First-principles data

NiSi2 [Fm-3m] (at 16 GPa) was studied in GFN1-xTB (tight binding), where its atomic volume equals 13.2 Å^3/atom. Experimentally, NiSi2 (Fm-3m) at ambient pressure has a volume of 13.17 Å³/atom (diffraction).
magnesium zinc oxide (MgZn₃O₄) [Amm2, orthorhombic] was studied in PBE, where its lowest zone-center optical phonon frequency (negative if imaginary) equals 63.31 cm-1.
NbO [Pm-3m] was studied in MACE-MPA-0 (machine-learned potential), where its longitudinal sound speed in the polycrystalline material equals 7.276 km s⁻¹, its transverse wave speed c_T in a polycrystalline solid equals 3.683 km s⁻¹ and its Θ_D (elastic) equals 525.7 K. When NbO (Pm-3m) is measured, the Debye temperature is 657 K (ordered defect NaCl, calorimetric, extrapolated to 0 K).
Within LDA, lanthanum yttrium nickel selenide (LaYNi₂Se₆) [P4/mmm, tetragonal] is found to have a density of electronic states g(E) within roughly 0.2 eV on either side of the Fermi level of 0.595 states/eV per atom.
A 2D form of GeBiSbSe₄ was studied in HSE06@PBE, where its computed lowest direct bandgap equals 1.380 eV.
Within optB88-vdW, LiIn intermetallic [Pm-3m, cubic] is found to have a density of electronic states g(E) within roughly 0.2 eV on either side of the Fermi level of 0.321 states/eV per atom, a Fermi-surface average of v_F of 12.13 10⁵ m/s and a structural energy difference relative to the Fd-3m form of -27.49 meV per atom.
BaSrNBr [R3m, rhombohedral] was studied in PBE, where its formation energy from the elements equals -1.33 eV atom⁻¹.
Within r2SCAN, silver indium tungsten oxide (AgInW₂O₈) [P2/c, monoclinic] ((001) in-plane biaxial strain of -0.8%) is found to have a lattice parameter along the a axis of 10.18 Å, a unit-cell parameter b of 5.798 Å, a unit-cell parameter c of 5.093 Å, a mass density of 7.938 g/cm³, an average distance from each atom to its closest neighbor of 1.907 Å and a min. W–1NN distance of 1.744 Å. Experiment gives AgInW2O8 (P2/c) a = 10.44, b = 5.87, c = 5.07 Å (crystal structure determination, on the paper's own axes).
Within AM05, Ta₃Re₇ intermetallic [P3m1, trigonal] (remark: doubtful: it includes the strain energy of another functional's geometry) is found to have a formation energy from the elements of 0.15 eV atom⁻¹.
Within PET-OMat-S (machine-learned potential), HfLu intermetallic [P-6m2, hexagonal] is found to have a formation energy from the elements of 0.09 eV atom⁻¹.
PdNiGe2 [P21/m] (+3% biaxial strain in the (001) plane) was studied in PBE, where its computed bandgap equals 0.00 eV.
Ta₂NbCo₉ intermetallic [P-3m1, trigonal] (at a pressure of 5 GPa) was studied in r2SCAN, where its atomic volume equals 11.5 Å^3/atom.
sodium zinc arsenide (NaZnAs) [P4/nmm, tetragonal] was studied in PBE+SOC, where its computed lowest direct bandgap equals 0.450 eV.
Within PBE+D3(BJ), MoVS₂Se₂ [P3m1, trigonal] ((0001) in-plane biaxial strain of +1.2%) is found to have a computed bandgap of 0.00 eV.
Hf₃Si₃N₈ [R3, rhombohedral] was studied in PBEsol, where its atomic volume equals 11.5 Å^3/atom.
Within PBE+rVV10L, WMoN2 [P-3m1] (+3.6% biaxial strain in the (0001) plane) is found to have an atomic volume of 10.6 Å^3/atom.
Within GFN1-xTB (tight binding), indium gallium nitride (InGa₂N₃) [Cm, monoclinic] ((001) in-plane biaxial strain of -2%) is found to have a strain energy per atom of 5.303 meV per atom and a mean biaxial stress (tension positive) of -3.063 GPa.
Within PBE, tetragonal BaTiO3 [P4mm] is found to have a mass density of 5.735 g/cm³, an average distance from each atom to its closest neighbor of 2.093 Å, a lattice parameter along the a axis of 3.996 Å, a unit-cell parameter c of 4.227 Å and a minimum nearest-neighbour distance for Ti of 1.815 Å. Experimentally, it has a density of 6.02 g/cm³ (300 K) and a = 4, c = 4.017 Å (diffraction).
Within optB86b-vdW, vanadium tantalum carbide (VTaC₂) [P4/mmm, tetragonal] is found to have an atomic volume of 10.2 Å^3/atom.
cotunnite-type BaBr₂ was studied in HSE06@PBE, where its computed bandgap equals 5.34 eV.
ScSbSeTe₂ [R3m, rhombohedral] was studied in r2SCAN+rVV10 (remark: doubtful: it includes the strain energy of another functional's geometry), where its formation energy from the elements equals -0.88 eV atom⁻¹.
A 2D form of gallium telluride (GaTe) (+0.75% in-plane biaxial strain) was studied in WC, where its conduction-band effective mass equals 0.28 m_0.
Within r2SCAN+rVV10, AlGe2TaO6 [Fm-3m] (at 7.5 GPa) is found to have a conduction-band effective mass of 0.28 m_0.
Within PBE, silver aluminum telluride (AgAlTe₂) [I-42d, tetragonal] (under biaxial strain of +2.25% in the (001) plane, other dimensions fixed) is found to have an average distance from each atom to its closest neighbor of 2.736 Å, a min. Te–1NN distance of 2.693 Å and a longest Te–X distance (X = first-shell neighbor) of 2.866 Å.